Computed values

When Sb_{Te} (next to 3 Sc) in Sc2Ge2Te5 in P-3m1 (on 1 of 20 sublattice sites) is calculated with DFT-LDA (remark: doubtful), the cell spin magnetic moment is 0.030 μB and the maximum atom-resolved spin moment is 0.006 μB.
When As_{Se} in antifluorite Li2Se (on 1 of 16 sublattice sites) is calculated with DFT-LDA, the substitutional energy is 3.14 eV.
When Sn substituting for Sb in In2SbBi in P4mm (12.5% Sn) is calculated with GGA-PBE, the lattice constant a is 4.929 Å, the c-axis length is 4.936 Å, the average distance from the dopant site to its 4 nearest neighbors is 3.188 Å and the per-atom volume change ΔV/V0 is -0.481 %.
We ran rev-vdW-DF2 on a two-dimensional crystal of Fe2SSe in P4mm (2-layer stack) (remark: doubtful) and found that its D(E) averaged from about 0.2 eV below to about 0.2 eV above EF is 0.624 states/eV per atom.
When karrooite (MgTi2O5) in Cmcm is calculated with DFT-LDA (remark: doubtful: it includes the strain energy of another functional's geometry), the formation energy from the elements is -3.27 eV/atom. Experiment gives it a formation enthalpy of -2508 kJ/mol (powder, 298 K, quoted from thermochemical tables).
We ran HSE06+D3(BJ) on Sn_{P} (site 1 of 3) in Ga3Al3P5As in Pmm2 (on 1 of 10 sublattice sites) and found that its calculated max. energy gap near EF is 0.486 eV and its calculated occupied-unoccupied gap is 0.000 eV.
We ran GGA-PBEsol on HfTaNbC3 in Imm2 and found that its formation energy from the elements is -0.81 eV/atom.
We ran MACE-MPA-0 (machine-learned potential) on a (100)-oriented ThCu2Si2 surface in P4/nmm (8.2 Å thick layer) and found that its surface formation energy is 1.26 J m-2.